DFT results

PET-OMAD-S (machine-learned potential) predicts that La₃In₄Ge₂ in C2/m (biaxially strained by +1.5% in the (001) plane) has an average volume per atom of 27.7 Å^3/atom.

MACE-MPA-0 (machine-learned potential) predicts that γ-trititanium pentaoxide in C2/c (under +3% shear between [010] and [100]) has an energy difference ΔE with respect to the unstrained lattice of 1.674 meV/atom and a tangential stress of 1.671 GPa.

HSE06 hybrid DFT gives ScCsMo2O8 in P-3m1 a volumetric mass density of 3.385 g/cm^3, a mean nearest-neighbor separation of 1.909 Å, a lattice parameter a of 5.838 Å, a unit-cell edge length c of 8.274 Å and a mean distance between the molybdenum site and the 4 closest atoms of 1.755 Å.

MACE-MPA-0 (machine-learned potential) gives Zn3Bi2 in P-3m1 a bulk modulus B0 of 43 GPa.

r2SCAN meta-GGA predicts that Pt₂Si₃ in P6₃/mmc (-0.5% [112̄0] uniaxial strain) has a unit-cell edge length c of 12.02 Å, a volumetric mass density of 9.913 g/cm^3, a mean nearest-neighbor separation of 2.461 Å, a d_min(Si–first shell) of 2.419 Å, a distance from silicon to the furthest atom in its first coordination sphere of 2.738 Å and an average lateral strain of 0.202 %. Experiment gives Pt2Si3 (P63/mmc) a = 3.841, c = 11.924 Å (film, X-ray diffraction).

MACE-MPA-0 (machine-learned potential) predicts that VTi₂Si₃C₆ in P3m1 (-2% [112̄0] uniaxial strain) has an average volume per atom of 11.5 Å^3/atom.

r²SCAN+SOC predicts that HfZr2TiN4 in Fmmm (remark: doubtful: it includes the strain energy of another functional's geometry) has a formation energy from the elements of -1.90 eV atom⁻¹.

HSE06 hybrid DFT predicts that Bi2MoO6 in I-42m has a theoretical smallest valence-to-conduction band gap at the same k-point of 3.942 eV.

r2SCAN meta-GGA gives Ti₂RuAl₂ in R3m a DOS within ~0.2 eV of EF of 0.653 states/eV per atom.

r2SCAN meta-GGA gives Ga₃BiTe₂ in I4/mmm a volumetric mass density of 7.295 g/cm^3, a mean nearest-neighbor separation of 2.883 Å, a lattice parameter a of 4.171 Å, a unit-cell edge length c of 17.62 Å and a mean distance between the gallium site and the 6 closest atoms of 2.945 Å.

MACE-MPA-0 (machine-learned potential) predicts that VTaGe in I4/mmm has a C11 of 153.6 GPa, a C12 of 190.2 GPa, a C13 of 110.1 GPa, a C33 of 342.6 GPa and a C44 of 60.60 GPa.

CHGNet 0.3.0 (machine-learned potential) predicts that hcp Ni in P63/mmc has a G_VRH of 79.48 GPa, a Young's modulus (Voigt–Reuss–Hill average) of 213.2 GPa, an energy relative to the face-centred cubic (fcc) structure of 3.04 meV/atom, a ν (Hill average) of 0.341, a polycrystalline longitudinal sound velocity of 6.027 km s⁻¹ and a S-wave velocity of the polycrystalline material of 2.959 km s⁻¹. When Ni (Fm-3m) is measured, the shear modulus is 85.8 GPa, the Young's modulus is 214 GPa (cold drawn) and the longitudinal speed of sound is 5700 m/s (293 K). When Ni (fcc, Fm-3m) is measured, the Poisson's ratio is 0.31 (298 K) and the transverse speed of sound is 3080 m/s.

rigid-ion Morse (force field) predicts that ordered Sr₀.₂Ca₀.₈O in C2/m has a bulk modulus B0 of 108 GPa.

DFT (PBEsol) gives TiNbRh₆Ga₄ in Cmmm a DOS within ~0.4 eV of EF of 0.473 states/eV per atom, a G_VRH of 92.77 GPa, a Young's modulus (Voigt–Reuss–Hill average) of 244.1 GPa, a ν (Hill average) of 0.316, a polycrystalline longitudinal sound velocity of 5.780 km s⁻¹ and a S-wave velocity of the polycrystalline material of 2.998 km s⁻¹.

DFT (PBEsol) predicts that BeCu₂GeS₄ in I4̄ has a formation energy from the elements of -0.56 eV atom⁻¹.

PBEsol+U gives Cu₂MgSiSSe₃ in Cm a harmonic mean of the directional hole effective masses of 0.398 m_0.